Calculated properties

Formula & Space group & Case & experiment & Functional & Remark & Result \\
\hline
Sc$_5$InN$_6$ & C2/m, no. 12 & - & - & PET-MAD-S 1.6+D3(BJ) (machine-learned potential) & - & softest optical mode frequency at q = 0 (negative if unstable) 139.6 cm-1 \\
RuIr$_3$O$_8$ & R$\bar{3}$, no. 148 & - & - & SevenNet-0 (machine-learned potential) & - & formation enthalpy -0.78 eV atom⁻¹ \\
ordered MoS$_{1.5}$Se$_{0.5}$ & P3m1, no. 156 & applied [11$\bar{2}$0]–[0001] shear of +3.6% & - & LDA & - & softest optical mode frequency at q = 0 (negative if unstable) 33.13 cm-1 \\
Ti$_3$Cr$_3$C$_2$N$_4$ & P3m1, no. 156 & - & - & MACE-MPA-0 (machine-learned potential) & - & formation enthalpy -0.89 eV atom⁻¹ \\
ordered In0.25Ga0.25Al0.5N & P-42m & -1.6% uniaxial deformation along [001] & - & PBEsol & - & cell parameter a 4.589 Å; lattice parameter c 4.473 Å; ρ$_{calc}$ 5.192 g/cc; avg. NN distance r$_{NN}$ 1.942 Å; d$_{min}$(Al–first shell) 1.911 Å; maximum first-shell Al–neighbour separation r$_{max}$ 1.911 Å \\
ZrSiO4 & I41/amd & +1.5% uniaxial strain along [001], other dimensions held & - & PBEsol & doubtful: the differences between the cells may be largely numerical noise or rounding & hole effective mass (harmonic mean over directions) 2.232 m_0 \\
ordered W$_{0.5}$Mo$_{0.5}$N & Imm2, no. 44 & -2% strain applied along the [100] axis & - & r2SCAN & - & maximum first-shell Mo–neighbour separation r$_{max}$ 2.200 Å; mean lateral strain ε$_{lat}$ 0.474 % \\
CdZnSeTe & P3m1 & - & - & PBEsol & doubtful & ε(0) 11.3 \\
ordered Sc$_{0.5}$In$_{0.5}$N & P4/mmm, no. 123 & - & - & PBEsol & - & formation enthalpy -1.13 eV atom⁻¹ \\
CuFe & P$\bar{6}$m2, no. 187 & - & CuFe (alloy, Fm-3m): saturation moment per atom 1.162 μB (0 K, saturation magnetization) & SCAN & - & net spin moment 1.39 μ_B/atom \\
wurtzite zinc monoxide & - & - & band gap 3.37 eV (wurtzite) & PBE+D3(BJ) & - & theoretical direct band gap 0.750 eV \\
ordered CdS$_{0.5}$Se$_{0.5}$ & R3m, no. 160 & - & - & PBE & without LO-TO splitting & top zone-centre optical mode 246 cm-1 \\
Ti3CoCGe2 & Fd-3m & - & - & PBE & - & cell parameter a 11.35 Å \\
LaBiGa2O6 & P-3m1 & - & - & PBE & - & hole effective mass (harmonic mean over directions) 2.432 m_0 \\
SrScIr$_4$ & F$\bar{4}$3m, no. 216 & +4.5% equibiaxial strain in (001) & - & PBEsol & - & ρ$_{calc}$ 13.85 g/cc; avg. NN distance r$_{NN}$ 2.720 Å; d$_{min}$(Sr–first shell) 3.114 Å; maximum first-shell Sr–neighbour separation r$_{max}$ 3.282 Å; lattice strain Δd/d$_0$ of the (001) planes -5.750 % \\
CrCoBr$_4$ & Cmmm, no. 65 & under 4 GPa & - & PBEsol & - & degree of spin polarisation around E$_F$ 99.86 %; max. atomic spin moment m$_s$ 2.938 μB \\